## monoclinic Sn2Cu5Ag in Pm, (010) in-plane biaxial strain of +2%
DFT-PBEsol results
a-axis lattice constant: 4.967 Å
b lattice parameter: 4.255 Å
lattice parameter c: 5.644 Å
D_calc: 9.232 g/cm3
average nearest-neighbor distance: 2.640 Å
d_min(Ag–first shell): 2.677 Å

## rhombohedral FeBi2ScO6 in R3, (0001) in-plane biaxial strain of -0.5%
DFT-PBE results
volume per atom: 13.5 Å³/atom

## MgNd in P4/mmm
DFT-PBEsol results
volume per atom: 28.7 Å³/atom
expt.: MgNd (Pm-3m): volume 29.23 Å³/atom (diffraction)

## tetragonal BaO in P4/nmm, constrained to the PbO lattice
r²SCAN+D3(BJ) results
theoretical minimum direct band gap: 3.177 eV
expt.: unstrained BaO (NaCl type, Fm-3m): smallest direct gap 3.98 eV (single crystal, 2 K, direct gap at X point)